NaCl-type AgCl, ε_biax = +1.6% in the (111) plane by GGA-PBEsol -> volume 20.3 Å³/atom; vs experiment: unstrained AgCl (Fm-3m): volume 21.33 Å³/atom (diffraction)
NaPSeTe in P3m1 by GGA-PBE -> volume 32.3 Å³/atom
MnFePd3Ni3 in P-4m2 by PET-OMat-S (machine-learned potential) -> volume 13.0 Å³/atom
K2Se3 in Cmc21, ε_biax = -3% in the (010) plane, all other strains zero by LDA -> mean distance to the nearest neighbour 2.725 Å, shortest distance from K to its first shell of neighbours 3.160 Å, longest distance from K to its first shell of neighbours 3.622 Å
TaNbO5 in Cmcm by GGA-PBEsol -> volume 18.7 Å³/atom
monoclinic InSe by PBE+D3(BJ) -> hole mass (harmonic mean over directions) 0.231 m_e; vs experiment: InSe (gamma-rhombohedral, R3m): hole mass 0.17 m_e (along c, quoted measured value from earlier work)
BiOCl in Pnma by LDA -> volume 18.3 Å³/atom; vs experiment: BiOCl (P4/nmm): volume 18.59 Å³/atom (diffraction)
Ho2Mn3Sb3O14 in C2/m by PBE+U -> lattice constant a 12.53 Å, lattice constant b 7.336 Å, lattice constant c 7.233 Å, β of the conventional cell 124.6 °